Simulation summary

chalcopyrite CuInS₂ (I4̄2d) by B3LYP => E_form -0.7 eV/atom; vs experimental value: formation enthalpy -222 kJ/mol, or -0.574 eV per atom (give or take 0.034, from 902 to 1,110 K, by Knudsen-cell mass spectrometry)
orthorhombic LiGaS₂ by DFT-PBEsol => E_form -1.0 eV/atom
Ti3SiC2 (P63/mmc) by revTPSS => E_form -1.0 eV/atom
monoclinic Ba(IO₃)₂·H₂O (C2/c) by BEEF-vdW => computed band-gap energy 3.9 eV
triclinic AgBiP₂S₆ (P1̄) by optB86b-vdW => V/N 22 Å^3/atom; vs experimental value: volume 21.67 Å³/atom (293 K, diffraction)
β-MnS (F4̄3m) by PBE+D3 (remark: D3 may have made this false; without LO-TO splitting) => highest phonon wavenumber at q = 0 (without LO–TO splitting) 310 cm⁻¹; vs experimental value: MnS (rock salt, Fm-3m): highest zone-centre phonon 185 cm⁻¹ (infrared reflectance)
scheelite CaWO₄ by AM05 => sound velocity, longitudinal 4.39 km s⁻¹, shear wave velocity 2.28 km s⁻¹, ΘD 319 K; vs experimental value: longitudinal speed of sound 4.616 km/s (tetragonal, 293 K, Hill average of single-crystal elastic constants), transverse speed of sound 2.465 km/s (tetragonal, 295 K, Hill average of single-crystal elastic constants), Debye temperature 348.1 K (tetragonal, 295 K, from elastic constants, Hill average of measured adiabatic single-crystal elastic constants)
rock-salt NaBr (Fm-3m) by r²SCANh => computed band-gap energy 5.6 eV; vs experimental value: band gap 7.5 eV (NaCl structure, approximate value)
orthorhombic ScSI (Pmmn) by HSE06+D3 (remark: it relaxed far from the starting structure) => computed minimum direct energy gap 2.58 eV
Mo2S3 (P21/m) by DFT-PBE => V/N 17 Å^3/atom; vs experimental value: volume 16.48 Å³/atom (diffraction)
NdVO4 (I41/amd), on the r2SCAN structure by r²SCAN+U, with Nd³⁺ and U = 5 eV => computed band-gap energy 3.4 eV; vs experimental value: optical gap 3.72 eV (zircon, single crystal, 298 K, direct, optical absorption)
skutterudite CoAs₃ (Im3̄) by vdW-DF-cx => bulk modulus 126 GPa; vs experimental value: bulk modulus 101 GPa (skutterudite)